Calculated properties

ordered CuIn0.5Ga0.5O2 (Pnnm) was studied in r2SCAN, where its lattice parameter a equals 5.458 angstrom, its unit cell dimension b equals 11.47 angstrom, its c lattice constant equals 3.129 angstrom, its density ρ equals 6.371 g/cm^3 and its mean nearest-neighbour (NN) spacing equals 1.895 angstrom.

ordered Cs0.5Rb0.5LaO2 (P-6m2) (biaxially strained by +1.5% in the (0001) plane) was studied in r2SCAN, where its ε(0) equals 21.1.

ZrVGa (P4/nmm) was studied in revTPSS (remark: doubtful: it includes the strain energy of another functional's geometry), where its ΔHf equals -0.45 eV/atom.

Within HSEsol, NiPt5Cu4Ga2 (C2/m) is found to have a calculated energy band gap of 0.00 eV.

Within mBEEF, Cs2PdF3Cl (Amm2) is found to have a ΔHf of -2.25 eV/atom.

Within r2SCAN, WNi3Ga2 (P4/mmm) is found to have a lowest zone-centre optic mode frequency (negative when imaginary) of 96.05 cm-1.

Within PBEsol, KMg4As3 (R-3m) (remark: doubtful) is found to have an ε∞ (isotropic average) of 7.959 and a mean long-wavelength refractive index of 2.821.

Within r2SCAN, SrHfO3 (R-3) (remark: doubtful) is found to have a κph ∥ c at 300 K of 6.006 W m-1 K-1. When SrHfO3 (orthorhombic perovskite, Pnma) is measured, the thermal conductivity is 4.54 W/(m K) (ceramic, 298 K, 91% dense, laser flash).

Within PBEsol, TiTa2NbC4 (P4/mmm) (remark: doubtful) is found to have a N(E) within ~0.2 eV of EF of 0.338 states/eV per atom.

ZnAlSbTe (R3m) was studied in PBEsol+D3 (remark: doubtful: it includes the strain energy of another functional's geometry), where its ΔHf equals -0.23 eV/atom.

Mg2Zn3CdS2Se4 (P1) was studied in HSE06, where its d_max from Mg to its first coordination shell equals 2.596 angstrom.

Within HSE06+D3, XeF2 (I4/mmm) is found to have a volume per atom of 23.0 Å^3/atom.

Within MACE-MPA-0 (machine-learned potential), ordered Rb1.75Li0.25O (P-43m) is found to have a ΔHf of -0.97 eV/atom.

Sc3HfGa2C2 (P3m1) was studied in SevenNet-l3i5 (machine-learned potential), where its C44 equals 61.24 GPa, its ν (Hill average) equals 0.266, its isotropic aggregate VP equals 5.362 km/s, its isotropic aggregate VS equals 3.027 km/s and its θD from the mean sound velocity equals 389.2 K.

Y3InS (Pm-3m) was studied in PET-MAD-S 1.6 (machine-learned potential), where its volume per atom equals 27.5 Å^3/atom.

orthorhombic GdScO3 (uniaxial strain ∥ [100]: +3%) was studied in PBEsol, where its lattice parameter a equals 5.887 angstrom, its unit cell dimension b equals 7.815 angstrom, its c lattice constant equals 5.400 angstrom, its density ρ equals 6.690 g/cm^3, its mean nearest-neighbour (NN) spacing equals 2.118 angstrom and its minimum first-shell coordination distance d_min of Sc equals 2.087 angstrom. Experiment gives GdScO3 (orthorhombic perovskite, Pnma) a = 5.745, b = 7.931, c = 5.481 Å (Pnma setting, powder X-ray diffraction, on the paper's own axes). Experiment gives unstrained GdScO3 (perovskite, Pnma) a density of 6.638 g/cm³ (from unit-cell volume).

Within PBEsol, AuIn5 (P4/mmm) is found to have a N(E) within ~0.2 eV of EF of 0.411 states/eV per atom.

Ca2Ni3Au (R-3m) was studied in r2SCAN, where its N(E) within ~0.2 eV of EF equals 0.805 states/eV per atom.

TiAg3 (P63/mmc) (biaxially strained by +2% in the (0001) plane) was studied in r²SCAN-L (remark: doubtful), where its volume per atom equals 18.1 Å^3/atom.

Within r2SCAN, Cd2OTe (I-42d) (biaxially strained by +1.5% in the (001) plane) is found to have a lowest zone-centre optic mode frequency (negative when imaginary) of 43.31 cm-1.

Pt5Al (P-62m) (on the lattice of Pt5In) was studied in r²SCAN-L, where its N(E) within ~0.2 eV of EF equals 1.071 states/eV per atom.

K2Ca2BiAs (P4mm) was studied in r2SCAN, where its lattice parameter a equals 5.240 angstrom, its c lattice constant equals 8.084 angstrom, its density ρ equals 3.308 g/cm^3, its mean nearest-neighbour (NN) spacing equals 3.178 angstrom, its minimum first-shell coordination distance d_min of Bi equals 3.183 angstrom and its d_max from Bi to its first coordination shell equals 3.449 angstrom.

In2GaF5 (I4mm) (uniaxial strain ∥ [110]: +1%) was studied in r²SCAN+rVV10, where its lattice parameter a equals 5.867 angstrom, its c lattice constant equals 8.810 angstrom, its density ρ equals 4.320 g/cm^3, its mean nearest-neighbour (NN) spacing equals 2.017 angstrom, its minimum first-shell coordination distance d_min of Ga equals 1.792 angstrom and its d_max from Ga to its first coordination shell equals 1.871 angstrom.

Within r2SCAN, NbMo (Imma) is found to have a lowest zone-centre optic mode frequency (negative when imaginary) of 182.5 cm-1, an electron-phonon coupling constant λ of 0.285 and an electronic mean free path ℓ at 300 K of 14.55 nm.